Computed values

[LDA] monoclinic RhSi [#12] (remark: doubtful: it includes the strain energy of another functional's geometry): energy of formation = -0.8 eV/atom; vs measured: RhSi (P213): formation enthalpy = -122.17 kJ/mol
[rev-vdW-DF2] trigonal La2SiBr2 [#164]: energy of formation = -1.6 eV/atom
[GGA-PBEsol] Y5Rh2O12 [C2/m], at 8 GPa (remark: doubtful: the smearing may have much effect on the result): largest spin moment on one atom = 0.558 μB
[r2SCAN+SOC] trigonal Mo4Hf5 [#164]: volume = 19 Å³/atom
[HSE] rhombohedral Ga2ZnGeO6 [#146]: calculated band gap = 4.3 eV
[r²SCAN] orthorhombic Bi2GeO5 [#36], under uniaxial strain of -1.2% in the [010] direction: mean electron mass = 0.51 m_e
[r²SCAN] Sr3C [Cmme], at 0.5 GPa: calculated band gap = 0.0 eV
[r2SCAN+D3(BJ)] C10H8N2 [P21/c], +3% uniaxial strain along [001]: volume = 10 Å³/atom; vs measured: unstrained C10H8N2 (P21/c): volume = 10.67 Å³/atom (100 K, diffraction)
[PET-OMAD-S (machine-learned potential)] rhombohedral Pd8PtLa3 [#166]: shear modulus (Hill average) = 37.73 GPa, Young's modulus (Hill average) = 103.0 GPa, elastic constant C11 = 193.4 GPa, elastic constant C12 = 107.4 GPa, elastic constant C13 = 88.51 GPa, elastic constant C33 = 189.1 GPa
[GGA-PBEsol] trigonal HfCu2P2 [#164], -1% isotropic strain within the (0001) plane: lowest optical phonon at the zone centre (negative if imaginary) = 120.0 cm⁻¹
[MVS] NbPt4Se10 [C2/m]: density of states within about 0.4 eV of the Fermi level = 0.331 states/eV per atom
[GGA-PBEsol] InGa2AlSb4 [C2]: volume = 30 Å³/atom